DFT results

Compound & Symmetry & System & Functional & Remark & Result & experiment \\
\hline
WZr & Pm3̄m & - & r2SCAN+rVV10 & - & net spin moment 0.00 μB per atom & - \\
ScAu & Pm-3m & (110) surface & r2SCAN meta-GGA & - & work function Φ 3.69 eV & - \\
AuY & Cmcm & (110) slab & r2SCAN+rVV10 & - & surface energy σ 1.39 J/m^2 & - \\
ScGaO3 & P63/mmc & - & r2SCAN meta-GGA & - & hydrogenic acceptor ionization energy E_A 66.76 meV; acceptor Bohr radius 5.3 Å; E_b (hydrogenic donor) 16.31 meV; orbit radius of a donor electron in the hydrogenic model 21.1 Å; static relative permittivity ε_r screening a point charge 21.0 & - \\
magnesium oxide (MgO) & - & gap: G0W0, wavelength: 589, thickness: 500 & r2SCAN with independent particles and G0W0's gap, at long wavelengths & - & static refractive index in the independent-particle approximation 1.63; IPA birefringence Δn(0) in the static limit 0.000 & refractive index = 1.7 (approximate) \\
(GeSi)(Si) region 1.52 µm thick with a doping level of 2 × 10¹⁵ cm⁻³ & - & - & band-to-band tunnelling in the simulated diode, from HSE06-matched PBE bands & an upper limit & log₁₀ J_tun at breakdown -20 A/cm² & - \\
HgCo2S2 & I4/mmm & (001) surface & DFT (PBE) & - & surface energy σ 0.02 J/m^2 & - \\
ThIr3Si2 & P6/mmm & - & r2SCAN+rVV10 & - & volume per atom 16.5 Å³/atom & - \\
rhombohedral perovskite cesium germanium chloride & - & - & an optimally tuned hybrid (PBE-based, with a spin-orbit correction) & - & offset of the lowest direct gap above the band gap, calculated with the optimally tuned hybrid 0.00 eV & - \\
Cl₂CsCu & R3̄m & no spin & r2SCAN+rVV10 & - & volume per atom 30.8 Å³/atom & - \\
BaPt & Cmcm & - & r2SCAN+rVV10 & - & volume per atom 28.9 Å³/atom & BaPt (P63/mmc): volume = 30.01 Å³/atom (293 K, diffraction) \\
AgPtSr₂ & Amm2 & - & DFT (PBE) & - & net spin moment 0.00 μB per atom & - \\